Simulation summary

| Compound | Symmetry | System | Theory | Remark | Volume [Å3/atom] | observed |
|---|---|---|---|---|---|---|
| WNbCN | P-6m2 | - | WC | - | 12.2 | - |
| Ni2Hf3Si3 | Cmcm | under biaxial strain of -0.8% in the (010) plane | PBEsol | - | 14.7 | unstrained Ni2Hf3Si3 (Cmcm): volume = 15.35 Å³/atom (diffraction) |
| ZrHfC2 | R-3m | - | optB88-vdW | - | 12.8 | - |
| niobium monoarsenide | Fm-3m | - | PBEsol | - | 17.7 | NbAs (I41md): volume = 17.39 Å³/atom (diffraction) |
| griceite (lithium fluoride) | - | at p = 7.5 GPa | WC | - | 7.6 | LiF (Fm-3m) at ambient pressure: volume = 8.17 Å³/atom (diffraction) |
| Al3NPSb | P3m1 | uniaxially strained by -1.5% along [11-20] | LDA | - | 18.6 | - |
| CuMgO2 | Amm2 | - | PET-OMat-S (machine-learned potential) | - | 11.2 | - |
| GaAg3 | Pm-3m | - | PBEsol | - | 16.4 | - |
| hafnium titanate | Pmmn | - | r2SCAN | - | 10.5 | - |
| Fe2O3 | R-3c | - | PET-OMat-S (machine-learned potential) | - | 10.6 | volume = 10.06 Å³/atom (diffraction) |
| Ti2CdPb | Pmmm | +1.5% biaxial strain in the (001) plane | WC | - | 19.6 | - |
| InGaAl2O6 | R3 | -1.5% biaxial strain in the (0001) plane | SevenNet-0 (machine-learned potential) | - | 9.9 | - |
| orthorhombic perovskite barium metatitanate | - | under biaxial strain of +0.5% in the (001) plane | rigid-ion Morse (force field) | doubtful | 12.9 | unstrained BaTiO3 (Amm2): volume = 12.87 Å³/atom (diffraction) |
| La2S2Te | I4/mmm | at p = 2 GPa | PBE | - | 29.6 | - |
| germanium-II | - | - | MS2 | - | 18.2 | Ge (Fd-3m): volume = 22.63 Å³/atom (diffraction) |
| Zr2TiHfO8 | I-42m | uniaxially strained by -1.5% along [001] | PET-OMat-S (machine-learned potential) | - | 11.1 | - |
| hcp copper | P63/mmc | - | r2SCAN | - | 11.6 | Cu (Fm-3m): volume = 11.81 Å³/atom (diffraction) |
| C15 Au2Na | - | at p = 2.5 GPa | rSCAN | - | 19.9 | Au2Na (Fd-3m) at ambient pressure: volume = 20.16 Å³/atom (diffraction) |
| Al5Mo3 | P4/mmm | - | revTPSS | - | 15.0 | - |
| Au2As | Fd-3m | - | PET-MAD-S 1.6 (machine-learned potential) | - | 19.3 | - |
| AgAuMg6 | P4/mmm | 67% unlike-species pairs, P4/mmm ordering | EAM (force field) | - | 20.8 | - |
| In2CaSi2 | P4mm | under biaxial strain of -1% in the (001) plane | AM05 | - | 26.9 | - |
| MoTaN2 | Pmm2 | - | RPBE | - | 10.7 | - |
| AlGaP2 | P3m1 | uniaxially strained by +1.6% along [0001] | BLYP | - | 22.4 | - |
| NiMnBa2O6 | P4/mmm | uniaxially strained by -1% along [110] | PBE | - | 12.4 | - |
| tricesium bismuthide | P63/mmc | - | PBE | - | 58.5 | - |
| Ga2InP2As | Imm2 | - | revPBE | - | 24.5 | - |
| Ti2GeO6 | C2 | - | WC | - | 17.2 | - |
| NiPd5Ge3 | Amm2 | under biaxial strain of -0.8% in the (001) plane | PBEsol | - | 14.2 | - |
| Pu2C3-type lutetium sesquicarbide | I-43d | - | PBEsol | - | 12.3 | - |
| Hg3S2Te | P3m1 | - | LDA | - | 26.7 | - |
| GeTi3O8 | C2 | - | rigid-ion Morse (force field) | - | 22.6 | - |